| Compound | Space group | Case | Functional | Remark | Calculated band gap [eV] | measured |
|---|---|---|---|---|---|---|
| monoclinic Co2GeWO7 | #8 | with the lattice vectors of Co2SnWO7 | DFT-PBE | - | 0.27 | - |
| tetragonal YBiO4 | #141 | - | HSE06@PBE | - | 2.34 | - |
| In2GaAlO6 | Cm | - | DFT-PBE | - | 1.45 | - |
| Fe4Se3F5 | Cmcm | - | PBE+U | not the ground state | 0.00 | - |
| trigonal HfSSe | #156 | +0.5% isotropic strain within the (0001) plane | DFT-HSE06 | - | 1.32 | - |
| NaAgPdH4 | P42/mmc | - | HSE06@PBE | - | 1.92 | - |
| rhombohedral CdCl2 | #166 | - | GW (G₀W₀@PBE) | - | 5.33 | band gap = 6.4 eV (single crystal, near-normal-incidence reflectance) |
| tetragonal CdHgSeTe | #119 | - | WC | - | 0.00 | - |